A15 Ti3Hg: calculated and measured properties

Volume: expt.: 17.44 Å³/atom (diffraction) | calculated: LAK 18.03 Å³/atom; DFT (PBEsol) 16.79 Å³/atom; hybrid DFT (HSE06) 17.25 Å³/atom; DFT (r2SCAN) 17.33 Å³/atom; DFT (PBE) 17.52 Å³/atom; SevenNet-0 (machine-learned potential) 17.52 Å³/atom; HISS 17.13 Å³/atom; rMS-RPBEl 17.43 Å³/atom; rVV10 17.78 Å³/atom; PET-OMAD-S (machine-learned potential) 16.75 Å³/atom; PET-OMat-S (machine-learned potential) 17.57 Å³/atom; RPBE 18.14 Å³/atom; CHGNet 0.3.0 (machine-learned potential) 17.81 Å³/atom; r2SCAN+rVV10 17.08 Å³/atom
Lattice constant a: expt.: 5.187 Å (diffraction); 5.189 Å (A15, gamma phase, 540-760 C); 5.188 Å (Cr3Si type); 5.189 Å (γ, Cr3Si type) | calculated: DFT (PBE) 5.195 Å; DFT (r2SCAN) 5.177 Å; DFT (PBEsol) 5.121 Å